crystal; symmetry; case; expt.; theory; remark; result
Zn4STe3; P3m1; -; -; GAM; -; electron effective mass 0.11 electron masses
monoclinic Sn₄PbSe₅; C2/m, No. 12; +2.4% (001) biaxial strain; -; r2SCAN meta-GGA; -; volume 28.6 Å³ per atom
monoclinic AlPt₆Y₂; C2/m, No. 12; +1.5% (001) biaxial strain; -; r2SCAN meta-GGA; -; volume 18.3 Å³ per atom
rhombohedral Sn₄Si₃; R3m, No. 160; +2% (0001) biaxial strain; -; DFT (PBEsol); -; volume 28.8 Å³ per atom
Na2YAsO4; P2/m; -; -; r2SCAN meta-GGA; -; volume 12.9 Å³ per atom
monoclinic C₄H₃Cl₂NS; P2₁/c, No. 14; under an applied pressure of 3 GPa; -; r2SCAN+D3(BJ); without LO-TO splitting; highest zone-center phonon 3267 cm⁻¹
hexagonal CaSb; P6₃/mmc, No. 194; +1.5% (0001) biaxial strain; -; PET-OMat-S (machine-learned potential); -; volume 33.8 Å³ per atom
tetragonal Al₂PbS₄; I422, No. 97; -; -; PET-MAD-S 1.6 (machine-learned potential); -; "shear modulus (Hill average) 24.20 GPa; Young's modulus (Hill average) 61.21 GPa; elastic constant C11 61.64 GPa; elastic constant C12 29.94 GPa; elastic constant C13 23.05 GPa; elastic constant C33 129.6 GPa"
tetragonal Ga₅OsU; P4/mmm, No. 123; +2% (100) biaxial strain; -; DFT (PBEsol); -; volume 18.2 Å³ per atom
tetragonal Bi₂Cd₄O; I4/mmm, No. 139; -; -; vdW-DF-C09; -; volume 22.8 Å³ per atom
K2UO4; Cmmm; -; K2UO4 (I4/mmm): volume 17.62 Å³/atom (diffraction); MACE-MPA-0 (machine-learned potential); -; volume 21.9 Å³ per atom
C16H22Se8; P-1; -; -; HSE06+D3(BJ); -; calculated band gap 1.24 eV